At the HSE06 level, Mg2Zn4Se5Te (Cm, #8) (biaxially strained by -1% in the (100) plane) shows a calculated smallest valence-to-conduction band gap at the same k-point of 2.037 eV, a ΔE vs. the undeformed cell of 1.877 meV atom⁻¹ and an average in-plane stress (σxx + σyy)/2 (tensile > 0) of -1.099 GPa. According to HSE06, CaSnC2O6 (R-3, #148) (biaxially strained by +3% in the (0001) plane) has a calculated smallest valence-to-conduction band gap at the same k-point of 5.045 eV, a hole effective mass (harmonic mean over directions) of 2.618 m_e, a ΔE vs. the undeformed cell of 7.689 meV atom⁻¹ and an average in-plane stress (σxx + σyy)/2 (tensile > 0) of 3.264 GPa. At the CAM-B3LYP level, ZrPt2S6 (C2/m) shows a calculated smallest valence-to-conduction band gap at the same k-point of 4.781 eV. At the HSE06 level, hexagonal LiO (P63/mmc, #194) (biaxially strained by -4.5% in the (10-10) plane) shows a calculated smallest valence-to-conduction band gap at the same k-point of 4.944 eV, a ΔE vs. the undeformed cell of 21.87 meV atom⁻¹ and an average in-plane stress (σxx + σyy)/2 (tensile > 0) of -10.12 GPa. When unstrained LiO (P63/mmc) is measured, the optical gap is 3.0 eV (powder, 295 K, UV/Vis diffuse reflectance).